Calculated properties

## cubic strontium fluoride, (110)-plane biaxial strain: -1.2%
PBE+D3(BJ) results
volume: 16.5 Å³/atom
observed: unstrained SrF2 (Fm-3m): volume = 15.54 Å³/atom (diffraction)

## beta-iron tetraphosphide
PET-OMat-S (machine-learned potential) results
volume: 14.5 Å³/atom
observed: volume = 14.55 Å³/atom (diffraction)

## NbHfC2 (P4/mmm)
DFT (PBEsol) results
stiffness matrix element C13: 110.3 GPa
stiffness matrix element C33: 663.6 GPa
stiffness matrix element C44: 183.9 GPa
Poisson's ratio ν_H in the Hill approximation: 0.203
longitudinal wave speed c_L in a polycrystal: 7.347 km/s
aggregate shear-wave velocity V_S: 4.483 km/s

## Ta2Y2O9 (C2/m)
DFT (PBEsol) results
volume: 13.7 Å³/atom

## BiSi3 (Im-3m)
WC results
remark: doubtful
average v_F: 8.972 10⁵ m/s

## Al2In4P3Sb3 (Cm)
DFT (PBEsol) results
E_form: -0.15 eV/atom

## Y2La4O9 (R3)
DFT (PBE) results
remark: doubtful: it includes the strain energy of another functional's geometry
E_form: -3.45 eV/atom

## Co3NiSi8 (C2/m), +2.4% biaxial strain in the (100) plane, other dimensions held
DFT (PBE) results
DOS within ~0.4 eV of E_F: 0.309 states/eV per atom
avg. in-plane stress (+ = tension): 8.649 GPa

## HfZrSn2O8 (P422)
r2SCAN meta-GGA results
remark: doubtful
directional harmonic mean hole mass ⟨1/m_h*⟩⁻¹: 1.786 m_0

## Na2TaBiO6 (P4/mmm), +1% uniaxial strain along [100]
DFT (PBE) results
calculated bandgap energy: 0.00 eV

## fluorite ruthenium dioxide
DFT (PBE) results
remark: doubtful: it includes the strain energy of another functional's geometry
E_form: -0.81 eV/atom
observed: RuO2 (P42/mnm): formation enthalpy = -72.8 kcal/mol (298 K)

## ordered Hf0.25Zr0.75O2 (P1), (001)-plane biaxial strain: -1.5%
MACE-MPA-0+D3(BJ) (machine-learned potential) results
energy relative to the unstrained structure: 6.223 meV atom⁻¹
avg. in-plane stress (+ = tension): -5.487 GPa

## CaHfO2S (P4/mmm), at 3 GPa
DFT (PBE) results
a: 4.053 angstrom
lattice constant c: 5.088 angstrom
theoretical density: 5.616 g/cm³
mean nearest-neighbor separation: 2.298 angstrom
minimum first-shell distance around O: 2.026 angstrom
distance from O to its farthest first-shell neighbor: 2.026 angstrom

## ordered In0.5Ga0.5Se0.5Te0.5 (Cm), (100)-plane biaxial strain: +0.75%
RPBE+D3 results
remark: doubtful: the gap is so narrow that the bands may be crossed or inverted
calculated bandgap energy: 0.12 eV

## VHf2N3 (P-3m1), (11-20)-plane biaxial strain: +2.4%
DFT (PBEsol) results
DOS within ~0.4 eV of E_F: 0.483 states/eV per atom
energy relative to the unstrained structure: 15.35 meV atom⁻¹
avg. in-plane stress (+ = tension): 10.23 GPa

## Ti4CrN3 (P63/mmc)
PET-OMat-S (machine-learned potential) results
volume: 11.1 Å³/atom

## ZrSnS4 (P-3m1)
r2SCAN+rVV10 results
calculated bandgap energy: 1.13 eV

## thallium iodide (TlI), nanosheet, biaxial strain ε_∥ = +1%
SevenNet-0 (machine-learned potential) results
remark: without LO-TO splitting
highest-frequency Γ mode without LO–TO splitting: 79 cm^-1

## SnZrSi2O8 (Pm), lattice parameters set to ZrTiSi2O8 values
DFT (PBEsol) results
effective mass of electrons: 0.91 m_0

## ordered In0.75Ga0.25As0.25Sb0.75 (Cm), uniaxial strain ∥ [100]: -0.75%
DFT (PBEsol) results
energy relative to the unstrained structure: 0.434 meV atom⁻¹
applied uniaxial stress (σ > 0 for tension): -0.568 GPa

## Zr2LaNaO6 (Fm-3m)
HSE06@PBE results
calculated bandgap energy: 4.75 eV

## RbLiTa2O6 (R3m)
mBJ results
effective mass of electrons: 0.85 m_0

## SnGeSi2Se8 (Imm2)
SevenNet-l3i5 (machine-learned potential) results
remark: without LO-TO splitting
highest-frequency Γ mode without LO–TO splitting: 312 cm^-1

## Bi3AsO7 (P-1)
SevenNet-0+D3(BJ) (machine-learned potential) results
volume: 14.1 Å³/atom

## L12 GaFe3 (Pm-3m), uniaxially strained by +3% along [001], zero transverse strain
PET-OMat-S (machine-learned potential) results
energy relative to the unstrained structure: 5.166 meV atom⁻¹
applied uniaxial stress (σ > 0 for tension): 4.569 GPa

## NiAg3F6 (Fm-3m)
PBE+U results
volume: 14.5 Å³/atom

## NbHfN2 (P4/mmm)
MACE-MPA-0 (machine-learned potential) results
softest optical mode frequency at q = 0 (negative if unstable): 28.33 cm^-1

## Rh2CoPtAl4 (Cmmm)
MACE-MPA-0 (machine-learned potential) results
remark: without LO-TO splitting
highest-frequency Γ mode without LO–TO splitting: 356 cm^-1

## Sc3InN4 (C2/m), +1.6% biaxial strain in the (100) plane
DFT (PBE) results
volume: 12.2 Å³/atom

## RbLaS2 (R-3m)
r2SCAN meta-GGA results
remark: without LO-TO splitting
highest-frequency Γ mode without LO–TO splitting: 243 cm^-1

## SnCdGe2O7 (C2), uniaxial strain ∥ [100]: -2%
DFT (PBEsol) results
effective mass of electrons: 0.24 m_0

## cubic perovskite lead metastannate
DFT-LDA results
volume: 13.2 Å³/atom
observed: PbSnO3 (Fd-3m): volume = 15.39 Å³/atom (diffraction)